Simulation summary

formula	symmetry	case	method	remark	result	measured
SnAg2Ga	Fm-3m	at 12 GPa	DFT (PBE)	-	density of states within about 0.2 eV of the Fermi level 0.399 states/eV per atom; mean Fermi velocity 12.02 10⁵ m/s	-
Sr2CaMoO6	Fm-3m	-	DFT (PBE)	-	Poisson's ratio (Hill average) 0.374; longitudinal speed of sound in a polycrystal 5.790 km/s; transverse speed of sound in a polycrystal 2.596 km/s; elastic Debye temperature 358.7 K	-
LaSi2TaO8	I-4	-	MACE-MPA-0 (machine-learned potential)	-	volume 11.0 Å³/atom	-
SnGeSi2O8	Imm2	-2% isotropic strain within the (010) plane	hybrid DFT (HSE06)	-	calculated band gap 5.21 eV	-
Pd3Al7	Im-3m	-	DFT (r2SCAN)	-	calculated band gap 0.00 eV	-
CuSe	P4/nmm	-	PBEsol+D3(BJ)	doubtful: it includes the strain energy of another functional's geometry	formation energy -0.02 eV/atom	CuSe (α, P63/mmc): formation enthalpy = -0.205 eV/atom (298.15 K, direct synthesis calorimetry)
Ga3AlN4	P-43m	-	HSE06@PBE	-	calculated smallest direct gap 3.402 eV	Ga3AlN4 (alloy, P63mc): band gap = 3.95 eV (film, 106 nm, 300 K, spectroscopic ellipsometry)
Nb4TaN5	I4/mmm	-	DFT (PBE)	-	density 9.543 g/cm³; mean distance to the nearest neighbour 2.186 Å; lattice constant a 3.116 Å; lattice constant c 22.32 Å; mean distance from the Ta site to its 6 nearest neighbours 2.179 Å	-